Calculated properties

rhombohedral BTO, biaxially strained by +1.2% in the (0001) plane; LDA; volume: 12.6 Å³/atom; vs lab value: unstrained BaTiO3 (R3m): volume = 12.83 Å³/atom (diffraction)
AlYScN3 (space group I4mm); PET-MAD-S 1.6+D3(BJ) (machine-learned potential); volume: 11.7 Å³/atom